1. Zn3SeTe2 (C2/m): PET-MAD-S 1.6 (machine-learned potential) (remark: without LO-TO splitting) highest-frequency Γ mode without LO–TO splitting 177 1/cm
2. hcp Y (P6_3/mmc): DFT (PBEsol) (remark: without LO-TO splitting) highest-frequency Γ mode without LO–TO splitting 153 1/cm
3. L12 Al3Ti (Pm-3m): DFT (PBEsol) ν (Hill average) 0.230, longitudinal wave speed cL in a polycrystal 7.820 km/s, vt (polycrystal) 4.632 km/s, elastic Debye temperature θD 613.5 K; vs measured: Al3Ti (I4/mmm): Poisson's ratio 0.16 (single crystal), Debye temperature 681 K (single crystal, 295 K, from elastic constants, ultrasonic velocities)
4. Zr2WTiSe8, sheet: rSCAN theoretical band gap 0.00 eV